formula	symmetry	system	functional	remark	result	experimental value
HfB2	-	(11-20) film, about 8 Å thick, with Mg for the outermost Hf	PBEsol	-	mean distance to the closest neighbouring atom 1.952 angstrom; thickness between the outermost atoms 6.472 angstrom; distance from a substituent to the closest unsubstituted atom of the slab 2.552 angstrom	-
MgHg₂STe₂	P3m1, #156	substitutional vanadium on the Mg site, 1 out of 4	PBEsol	-	substitution energy 2.0 eV	-
rock-salt NbC	-	substitutional Cl on the C site, 6.25% Cl-doped	r2SCAN	-	a 4.533 angstrom; doped-site bond distance d_avg, averaged over the 6 nearest neighbours 2.537 angstrom; atomic volume change ΔΩ/Ω0 3.526 %	-
CdSb	Pbca, #61	(010) slab, film thickness 8.2 Å	r2SCAN	-	CBM depth below vacuum 3.7 eV	-
LiHg₃	P6₃/mmc, #194	(0001) slab, film thickness 4.7 Å	optB86b-vdW	-	workfunction 4.1 eV	-
Ga4TeSeS2	-	neutral Ga-on-Te antisite in a sheet, 32-atom cell, from the pure elements	r2SCAN	doubtful	formation energy E_f 2.6 eV	-
ilmenite-type ZnSnO3	R-3	(0001) surface, 14.0 Å film	PBEsol+D3(BJ)	doubtful: it includes the strain energy of another functional's geometry	surface energy per unit area 1.1 J m-2	-
HfSe2	P63/mmc	sheet, 4 layers	r2SCAN	doubtful: the cell may not be fully relaxed	IP 6.0 eV	-
Sn₃Se₃S₂O	-	two-dimensional structure	HSE03	-	CBM depth below vacuum 4.8 eV	-
Cd₂SSe	P3m1, #156	neutral missing Se atom, 36-site supercell, all Δμ = 0 relative to the elemental phases	PBE	doubtful: it includes the strain energy of another functional's geometry	formation energy E_f 1.9 eV	-
Ge3Si3N8	Pm	-	PET-MAD-S 1.6 (machine-learned potential)	-	enthalpy of formation -0.7 eV atom⁻¹	-
HfSiC₂	P3m1, #156	-	SevenNet-0 (machine-learned potential)	-	mean atomic volume 13 Å³ per atom	-
cubic CdF₂	-	-	PET-MAD-S 1.6 (machine-learned potential)	-	mean atomic volume 13 Å³ per atom	volume = 13.03 Å³/atom (diffraction)
orthorhombic PtSi	Pnma	(010) surface, 9.1 Å film	PBE	-	surface energy per unit area 1.4 J m-2	-
SnGe	R-3m	-	LAK	-	density of electronic states g(E) within roughly 0.4 eV on either side of the Fermi level 0.023 states/eV per atom	-
SiC4	R3m	neutral C vacancy (site 1 of 8), 40-atom cell, Si-rich	LDA	doubtful: it includes the strain energy of another functional's geometry	formation energy E_f 4.5 eV	-
MgAlB₄	Immm, #71	(100) slab, film thickness 7.6 Å	r2SCAN	doubtful	workfunction 4.7 eV	-
Cs₂O	Pnnm, #58	(001) slab, film thickness 10.5 Å	PET-MAD-S 1.6 (machine-learned potential)	-	surface energy per unit area 0.3 J m-2	-
D022 TaPd₃	I4/mmm, #139	(100) slab, film thickness 7.9 Å	PBE	-	mean distance to the closest neighbouring atom 2.663 angstrom; distance between the top and bottom atomic planes of the slab 5.976 angstrom; separation of the closest pair of atoms 2.639 angstrom	-
Ca₂SiCO₆	R32, #155	substitutional Lu on the Ca site, 1 out of 8	r2SCAN	-	substitution energy 1.2 eV	-
WSSe	P-6m2	N substituting for Se, 1 in 8	PBEsol	doubtful	total magnetization of the cell 0.111 μB; largest local spin magnetic moment μ_spin 0.025 μB	-
Ta₂NbSi₆	C222, #21	-	PBEsol	-	a 4.765 angstrom; unit-cell edge length b 8.257 angstrom; cell length c 6.559 angstrom; calculated density 8.022 g/cm3; mean distance to the closest neighbouring atom 2.566 angstrom; separation of the closest pair of atoms 2.550 angstrom	-
cubic GaN	-	(110) slab, film thickness 8.0 Å	PBE	-	CBM depth below vacuum 4.3 eV	GaN (P63mc): electron affinity = 4.1 eV
TaNb3Ru4	Cmmm	(010) surface, 12.0 Å film	PBE	-	calculated Eg 0.0 eV	-
Ti₃Ag	Pm3̄m, #221	-	PBEsol	-	a 4.037 angstrom; calculated density 6.348 g/cm3; mean distance to the closest neighbouring atom 2.854 angstrom; separation of the closest pair of atoms 2.854 angstrom	-
chalcopyrite AgInSe₂	I4̄2d, #122	-	PBE+D3	doubtful: it includes the strain energy of another functional's geometry	enthalpy of formation -0.4 eV atom⁻¹	formation enthalpy = -241.8 kJ/mol
TiTaNbAl9	Fmm2	Zn substituting for Al (next to 8 Al, 1 Nb, 1 Ta and 2 Ti), 1 in 27	PET-OMat-S (machine-learned potential)	-	substitution energy 0.4 eV	-
K3Ta2NbO9	P-3m1	neutral O vacancy (next to 2 Ta), 30-atom cell, from the pure elements	MACE-MPA-0+D3(BJ) (machine-learned potential)	-	formation energy E_f 5.3 eV	-
BaAgBi	P63/mmc	Sr substituting for Ba, 1 in 8	r2SCAN	-	a 4.974 angstrom; cell length c 9.278 angstrom; doped-site bond distance d_avg, averaged over the 12 nearest neighbours 3.658 angstrom; atomic volume change ΔΩ/Ω0 -1.185 %	-
Cd₃STe₂	I4̄m2, #119	(100) slab, film thickness 9.1 Å	LDA	-	calculated direct band gap 1.059 eV	-
MgBC	P6̄m2, #187	(112̄0) slab, film thickness 7.1 Å	PBE+D3(BJ)	-	workfunction 3.4 eV	-
AlGa₃	Pm3̄m, #221	-	revPBE	-	density of electronic states g(E) within roughly 0.4 eV on either side of the Fermi level 0.396 states/eV per atom	-